Computed values

Crystal; Space group; System; Theory; Remark; Volume [Å³/atom]; experiment
HfPdAgAl; F-43m, No. 216; -; HISS; -; 17; -
Ti4SiC5; R3m, No. 160; -; r²SCAN+rVV10; -; 12; -
Ge2Si7C; Imm2, No. 44; -; DFT-PBEsol; -; 18; -
CaMn2O5; Pmmn, No. 59; +1% axial strain in the [001] direction; SevenNet-0 (machine-learned potential); -; 11; -
xenon; Fmmm, No. 69; -; r²SCAN+D3(BJ); -; 68; -
ScInC3N6; Cm, No. 8; -; DFT (r2SCAN); -; 12; -
TiMnPdCd; Pmmm, No. 47; +0.75% (010) biaxial strain; DFT-PBEsol; doubtful; 15; -
IrRhNiAg; Cmm2, No. 35; -; DFT-PBEsol; -; 14; -
BaAl2Ti2O8; P-3; -; rigid-ion Morse (force field); -; 16; -
Rb2BaCd2S4; C2/m; -; hybrid DFT (HSE06); -; 31; -
4Hb-tantalum disulphide; -; -; vdW-DF3-opt1; -; 19; TaS2 (Fmm2): volume = 35.06 Å³/atom (diffraction)
YPd5Ge2; Immm, No. 71; -; DFT-PBEsol; -; 17; -
InAlPAs; Pmm2, No. 25; at p = 1.5 GPa; PET-OMAD-S (machine-learned potential); -; 24; -
Ba3Fe2CuO8; Pmmm, No. 47; -; DFT-PBEsol; -; 13; -
anti-ThCr2Si2-type Gd2BiO2; -; -1% (001) biaxial strain; hybrid DFT (HSE06); -; 21; -
NiRu3Co2; Amm2, No. 38; +4.5% (100) biaxial strain; DFT-PBEsol; -; 13; -
CaLaY2Te4; P2/m, No. 10; -; rev-vdW-DF2; -; 31; -
Ru6CoSi7; P4/mmm, No. 123; -; DFT (r2SCAN); -; 12; -
SrGaTaO5; C2/c, No. 15; -; DFT (r2SCAN); -; 14; -
In2WO6; I-42m, No. 121; -; DFT (r2SCAN); -; 13; -
Ga2Al3AsSb4; Cm; -1% uniaxial strain along [010]; hybrid DFT (HSE06); -; 28; -
BaCuSnF6; C2; -; SevenNet-0 (machine-learned potential); -; 19; -
RhNi6Cu; P4/mmm, No. 123; -; DFT-PBEsol; -; 11; -
AlPGeS; P3m1, No. 156; -; r²SCAN+D3(BJ); -; 22; -